Simulation summary

Sc2InN3 in P-3m1, neutral F interstitial, 24-atom cell, from the pure elements by PW91 (remark: doubtful: it includes the strain energy of another functional's geometry) → formation enthalpy 1.65 eV
Sc2O3 in R-3c, (0001) surface, 9.4 Å film by vdW-DF2 → electron affinity 4.20 eV
TaGe$_{2}$ in P6$_{2}$22, No. 180, (0001) facet, t$_{film}$ = 9.0 Å by GGA-PBEsol → workfunction 4.40 eV
rock-salt AgCl, (001) facet, t$_{film}$ = 14.0 Å by HSE06@PBE → calculated smallest direct gap 3.842 eV [expt.: bulk AgCl (Fm-3m): smallest direct gap 5.1 eV (roughly, at an unstated temperature, from the absorption edge)]